DFT results

## K2Mn8O17 in C2/m, No. 12
PBE+U results
lattice constant a: 15.48 Å
lattice constant b: 3.865 Å
lattice constant c: 11.68 Å
β of the conventional cell: 96.80 °

## O7Sc2Ti2 in C2/m, No. 12, +1.5% biaxial strain in the (010) plane
DFT (r2SCAN) results
electron effective mass: 3.42 m_e

## InGa3N4 in P-4m2
GW (G0W0 from PBE) results
computed band gap: 1.6 eV
experimental value: In0.25Ga0.75N (alloy, wurtzite, P63mc): band gap = 2.71 eV (film, spectroscopic ellipsometry)

## spinel nickel chromite in Fd-3m, No. 227, -0.75% uniaxial strain along [001]
DFT (PBEsol) results
magnetic moment: 0.6 μB/atom
experimental value: unstrained NiCr2O4 (spinel, Fd-3m): saturation moment per atom = 0.0457 μB